[DFT (PBEsol)] orthorhombic PdCo (Pmm2, No. 25), alternating spin-up and spin-down (010) planes: calculated VBM–CBM gap = 0.00 eV; vs experiment: Pd0.5Co0.5 (alloy): band gap 0 eV (metallic, no gap)
[DFT (r2SCAN)] monoclinic ZnCoO2 (Cm, No. 8), biaxially strained by -2.25% in the (001) plane: largest on-site spin moment = 2.490 Bohr magnetons
[r2SCAN+D3(BJ)] tetragonal Sn5CuO6 (P4mm, No. 99): ρ = 6.295 g/cm3, nearest-neighbor distance averaged over all atoms = 2.147 Å, lattice parameter a = 3.800 Å, length of lattice vector c = 13.76 Å, mean bond length between the Cu site and its 4 nearest neighbours = 1.934 Å
[r2SCAN+D3(BJ)] triclinic V4AgLuO12 (P-1, No. 2), biaxially strained by -0.5% in the (001) plane: calculated direct band gap = 1.589 eV
[PBE+D3(BJ)] rhombohedral Sb2Te3 (R-3m, No. 166), biaxially strained by -2% in the (0001) plane: mean atomic volume = 30.9 A^3/atom; vs experiment: unstrained Sb2Te3 (R-3m): volume 31.97 Å³/atom (302 K, diffraction)
[DFT (PBE)] tetragonal Al2Sc4GaN7 (I4mm, No. 107), biaxially strained by +0.75% in the (110) plane: lattice parameter a = 3.133 Å, length of lattice vector c = 30.41 Å, ρ = 4.470 g/cm3, nearest-neighbor distance averaged over all atoms = 2.088 Å, shortest N nearest-neighbour distance = 1.975 Å, distance from nitrogen to the furthest atom in its first coordination sphere = 2.387 Å
[LDA (VWN)] cubic FeCo3 (Pm-3m, No. 221): net spin moment = 1.82 μB/atom
[DFT (PBE)] tetragonal Ge3Si (P-4m2, No. 115): mean atomic volume = 23.0 A^3/atom